According to PET-MAD-S 1.6+D3(BJ) (machine-learned potential), InTe (C2/m) (on the lattice of InSe) has a Hill-averaged shear modulus GH of 13.37 GPa, a Young's modulus (Voigt–Reuss–Hill average) of 37.02 GPa and a Hill-averaged Poisson ratio of 0.385. At the SevenNet-0 (machine-learned potential) level, trigonal C2 Si1 Zr1 (P3m1, No. 156) (remark: doubtful: the cell is unstable against strain in DFT) shows a Hill-averaged shear modulus GH of 60.32 GPa, a Young's modulus (Voigt–Reuss–Hill average) of 164.3 GPa, an elastic tensor component C11 of 297.1 GPa, an elastic tensor component C12 of 130.2 GPa, an elastic tensor component C13 of 143.9 GPa and an elastic tensor component C33 of 367.3 GPa. At the PET-OMAD-S+D3(BJ) (machine-learned potential) level, rhombohedral N2 Si1 Zn1 (R3m, No. 160) shows a Hill-averaged shear modulus GH of 96.17 GPa, a Young's modulus (Voigt–Reuss–Hill average) of 247.1 GPa, an elastic tensor component C11 of 346.4 GPa, an elastic tensor component C12 of 116.7 GPa, an elastic tensor component C13 of 102.2 GPa and an elastic tensor component C33 of 387.6 GPa. At the PET-OMAD-S (machine-learned potential) level, Re5As4 (I4/m) shows a Hill-averaged shear modulus GH of 54.64 GPa, a Young's modulus (Voigt–Reuss–Hill average) of 145.2 GPa, an elastic tensor component C11 of 174.7 GPa, an elastic tensor component C12 of 127.0 GPa, an elastic tensor component C13 of 100.8 GPa and an elastic tensor component C33 of 272.1 GPa. At the GGA-PBE level, wurtzite SiGe shows a Hill-averaged shear modulus GH of 55.68 GPa, a Young's modulus (Voigt–Reuss–Hill average) of 133.5 GPa, a total energy with respect to the Imm2 structure of 16.96 meV per atom, a Hill-averaged Poisson ratio of 0.199 and a HV (empirical estimate) of 8.408 GPa. At the EAM (force field) level, tetragonal Ag1 Co1 Cu6 (P4/mmm, No. 123) shows a Hill-averaged shear modulus GH of 29.09 GPa, a Young's modulus (Voigt–Reuss–Hill average) of 80.50 GPa, an elastic tensor component C11 of 128.2 GPa, an elastic tensor component C12 of 108.5 GPa, an elastic tensor component C13 of 105.4 GPa and an elastic tensor component C33 of 145.9 GPa. At the EAM (force field) level, rhombohedral Ag1 Ni1 (R-3m, No. 166) shows a Hill-averaged shear modulus GH of 37.02 GPa, a Young's modulus (Voigt–Reuss–Hill average) of 101.2 GPa, an elastic tensor component C11 of 189.7 GPa, an elastic tensor component C12 of 100.7 GPa, an elastic tensor component C13 of 90.68 GPa and an elastic tensor component C33 of 200.2 GPa. According to MACE-MPA-0 (machine-learned potential), trigonal Al1 Cu2 Ga1 O4 (P-3m1, No. 164) has a Hill-averaged shear modulus GH of 64.24 GPa, a Young's modulus (Voigt–Reuss–Hill average) of 168.8 GPa, an elastic tensor component C11 of 232.9 GPa, an elastic tensor component C12 of 79.48 GPa, an elastic tensor component C13 of 86.84 GPa and an elastic tensor component C33 of 445.0 GPa. According to GGA-PBEsol, trigonal Al2 Bi3 In1 (P3m1, No. 156) has a Hill-averaged shear modulus GH of 18.55 GPa, a Young's modulus (Voigt–Reuss–Hill average) of 48.25 GPa, an elastic tensor component C11 of 67.61 GPa, an elastic tensor component C12 of 28.36 GPa, an elastic tensor component C13 of 24.42 GPa and an elastic tensor component C33 of 72.97 GPa. According to PBE+D3(BJ), BiSbSeTe2 (R3m) has a Hill-averaged shear modulus GH of 24.55 GPa, a Young's modulus (Voigt–Reuss–Hill average) of 60.88 GPa, an elastic tensor component C11 of 82.84 GPa, an elastic tensor component C12 of 20.02 GPa, an elastic tensor component C13 of 26.36 GPa and an elastic tensor component C33 of 48.25 GPa. According to PET-OMat-S+D3(BJ) (machine-learned potential), In2Ga2SSe3 (P3m1) has a Hill-averaged shear modulus GH of 16.37 GPa, a Young's modulus (Voigt–Reuss–Hill average) of 41.72 GPa, an elastic tensor component C11 of 76.71 GPa, an elastic tensor component C12 of 25.43 GPa, an elastic tensor component C13 of 12.77 GPa and an elastic tensor component C33 of 40.50 GPa. According to SevenNet-0 (machine-learned potential), tetragonal B2 Fe1 Re2 (P4/mbm, No. 127) (remark: doubtful: it relaxed to a cell whose proportions differ from the given one's by over 8%) has a Hill-averaged shear modulus GH of 88.09 GPa, a Young's modulus (Voigt–Reuss–Hill average) of 250.8 GPa, an elastic tensor component C11 of 670.4 GPa, an elastic tensor component C12 of 445.0 GPa, an elastic tensor component C13 of 487.8 GPa and an elastic tensor component C33 of 750.2 GPa. According to rVV10, trigonal Mo4 S2 Se3 Te3 (P3m1, No. 156) has a Hill-averaged shear modulus GH of 28.29 GPa, a Young's modulus (Voigt–Reuss–Hill average) of 70.63 GPa, an elastic tensor component C11 of 139.8 GPa, an elastic tensor component C12 of 41.80 GPa, an elastic tensor component C13 of 14.32 GPa and an elastic tensor component C33 of 54.62 GPa. According to SevenNet-0 (machine-learned potential), orthorhombic Cu3 Rb2 S4 (Fmmm, No. 69) has a Hill-averaged shear modulus GH of 7.46 GPa, a Young's modulus (Voigt–Reuss–Hill average) of 20.19 GPa, a Hill-averaged Poisson ratio of 0.353, a vL (polycrystal) of 2.954 km s⁻¹, a speed of sound (shear waves, polycrystal) of 1.409 km s⁻¹ and a Debye temperature from elastic wave velocities of 163.5 K. At the revPBE level, monoclinic Mg4 S2 Se1 Te1 (Cm, No. 8) shows a Hill-averaged shear modulus GH of 15.36 GPa, a Young's modulus (Voigt–Reuss–Hill average) of 41.03 GPa, a Hill-averaged Poisson ratio of 0.336, a vL (polycrystal) of 4.754 km s⁻¹ and a speed of sound (shear waves, polycrystal) of 2.364 km s⁻¹. At the SCAN level, rock-salt InN shows a Hill-averaged shear modulus GH of 112.2 GPa, a Young's modulus (Voigt–Reuss–Hill average) of 282.9 GPa, an elastic tensor component C11 of 309.1 GPa, an elastic tensor component C12 of 141.1 GPa and an elastic tensor component C44 of 136.2 GPa. According to PET-MAD-S 1.6 (machine-learned potential), cubic C1 Cd1 Sc3 (Pm-3m, No. 221) has a Hill-averaged shear modulus GH of 76.21 GPa, a Young's modulus (Voigt–Reuss–Hill average) of 179.1 GPa, an elastic tensor component C11 of 201.9 GPa, an elastic tensor component C12 of 36.86 GPa, an elastic tensor component C44 of 72.25 GPa and a Hill-averaged Poisson ratio of 0.175. At the PET-OMat-S (machine-learned potential) level, orthorhombic Ga1 In2 N2 Sb1 (Imm2, No. 44) shows a Hill-averaged shear modulus GH of 35.00 GPa, a Young's modulus (Voigt–Reuss–Hill average) of 92.30 GPa, a Hill-averaged Poisson ratio of 0.319, a vL (polycrystal) of 4.543 km s⁻¹, a speed of sound (shear waves, polycrystal) of 2.344 km s⁻¹ and a Debye temperature from elastic wave velocities of 290.2 K. According to PET-MAD-S 1.6 (machine-learned potential), rock-salt SnC has a Hill-averaged shear modulus GH of 111.5 GPa, a Young's modulus (Voigt–Reuss–Hill average) of 269.9 GPa, an elastic tensor component C11 of 265.0 GPa, an elastic tensor component C12 of 100.6 GPa and an elastic tensor component C44 of 136.7 GPa. According to PET-MAD-S 1.6 (machine-learned potential), rhombohedral As2 Ga4 In1 Sb3 (R3m, No. 160) has a Hill-averaged shear modulus GH of 29.59 GPa, a Young's modulus (Voigt–Reuss–Hill average) of 74.58 GPa, an elastic tensor component C11 of 92.88 GPa, an elastic tensor component C12 of 30.87 GPa, an elastic tensor component C13 of 27.42 GPa and an elastic tensor component C33 of 110.1 GPa. At the PET-OMAD-S (machine-learned potential) level, trigonal C2 Pd1 Rb2 (P-3m1, No. 164) shows a Hill-averaged shear modulus GH of 14.29 GPa, a Young's modulus (Voigt–Reuss–Hill average) of 37.64 GPa, an elastic tensor component C11 of 34.98 GPa, an elastic tensor component C12 of 17.73 GPa, an elastic tensor component C13 of 10.49 GPa and an elastic tensor component C33 of 240.5 GPa. At the MACE-MPA-0 (machine-learned potential) level, AuNiSn2 (P-31m) shows a Hill-averaged shear modulus GH of 28.98 GPa, a Young's modulus (Voigt–Reuss–Hill average) of 78.19 GPa, an elastic tensor component C11 of 117.4 GPa, an elastic tensor component C12 of 77.97 GPa, an elastic tensor component C13 of 54.70 GPa and an elastic tensor component C33 of 170.8 GPa. At the EAM (force field) level, Co2Ni3Cu3 (P4mm) shows a Hill-averaged shear modulus GH of 66.08 GPa, a Young's modulus (Voigt–Reuss–Hill average) of 172.7 GPa, an elastic tensor component C11 of 271.6 GPa, an elastic tensor component C12 of 63.06 GPa, an elastic tensor component C13 of 122.4 GPa and an elastic tensor component C33 of 182.4 GPa. At the PET-OMat-S+D3(BJ) (machine-learned potential) level, Al2NP (R3m) shows a Hill-averaged shear modulus GH of 62.13 GPa, a Young's modulus (Voigt–Reuss–Hill average) of 158.2 GPa, an elastic tensor component C11 of 195.7 GPa, an elastic tensor component C12 of 54.44 GPa, an elastic tensor component C13 of 72.13 GPa and an elastic tensor component C33 of 279.6 GPa. According to GGA-PBE, antifluorite Cu2Se (Fm-3m) has a Hill-averaged shear modulus GH of 5.71 GPa, a Young's modulus (Voigt–Reuss–Hill average) of 16.73 GPa, an elastic tensor component C11 of 84.32 GPa, an elastic tensor component C12 of 80.53 GPa and an elastic tensor component C44 of 11.43 GPa. At the SevenNet-0 (machine-learned potential) level, monoclinic Ge1 O4 Zr1 (P2_1, No. 4) (remark: doubtful: it relaxed to a cell whose proportions differ from the given one's by over 8%) shows a Hill-averaged shear modulus GH of 69.64 GPa, a Young's modulus (Voigt–Reuss–Hill average) of 185.5 GPa, a Hill-averaged Poisson ratio of 0.332, a vL (polycrystal) of 7.020 km s⁻¹, a speed of sound (shear waves, polycrystal) of 3.522 km s⁻¹ and a Debye temperature from elastic wave velocities of 525.1 K. According to r²SCAN, hexagonal F6 Rb2 Th1 (P-62m, No. 189) (on the lattice of K2ThF6) has a Hill-averaged shear modulus GH of 25.58 GPa, a Young's modulus (Voigt–Reuss–Hill average) of 69.03 GPa, an elastic tensor component C11 of 103.8 GPa, an elastic tensor component C12 of 68.33 GPa and an elastic tensor component C13 of 47.24 GPa. At the SevenNet-l3i5 (machine-learned potential) level, t-Se (remark: doubtful: it relaxed to a cell whose proportions differ from the given one's by over 8%) shows a Hill-averaged shear modulus GH of 1.88 GPa, a Young's modulus (Voigt–Reuss–Hill average) of 4.87 GPa, an elastic tensor component C11 of 2.57 GPa, an elastic tensor component C12 of 1.29 GPa, an elastic tensor component C13 of 3.28 GPa and an elastic tensor component C33 of 33.23 GPa. As measured, it has a shear modulus of 9 GPa, a Young's modulus of 24 GPa, a C11 of 19.8 GPa (single crystal), a C12 of 7.1 GPa (hexagonal, single crystal, 300 K), a C13 of 20.2 GPa (single crystal) and a C33 of 74.1 GPa. According to PET-OMat-S (machine-learned potential), orthorhombic Si4 Ti1 V1 (Amm2, No. 38) has a Hill-averaged shear modulus GH of 83.52 GPa, a Young's modulus (Voigt–Reuss–Hill average) of 209.5 GPa, a Hill-averaged Poisson ratio of 0.254, a vL (polycrystal) of 7.717 km s⁻¹, a speed of sound (shear waves, polycrystal) of 4.430 km s⁻¹ and a Debye temperature from elastic wave velocities of 611.8 K. According to PET-OMat-S (machine-learned potential), rhombohedral Ga1 In1 P1 Sb1 (R3m, No. 160) has a Hill-averaged shear modulus GH of 29.28 GPa, a Young's modulus (Voigt–Reuss–Hill average) of 73.56 GPa, an elastic tensor component C11 of 95.83 GPa, an elastic tensor component C12 of 31.93 GPa, an elastic tensor component C13 of 23.10 GPa and an elastic tensor component C33 of 105.0 GPa. According to LDA, rhombohedral Pb1 Si6 Sn1 (R3m, No. 160) has a Hill-averaged shear modulus GH of 48.07 GPa, a Young's modulus (Voigt–Reuss–Hill average) of 119.3 GPa, an elastic tensor component C11 of 148.3 GPa, an elastic tensor component C12 of 47.03 GPa, an elastic tensor component C13 of 37.11 GPa and an elastic tensor component C33 of 151.6 GPa. At the SevenNet-l3i5 (machine-learned potential) level, orthorhombic Cr1 O8 Ta3 (Immm, No. 71) shows a Hill-averaged shear modulus GH of 62.07 GPa and a Young's modulus (Voigt–Reuss–Hill average) of 167.1 GPa.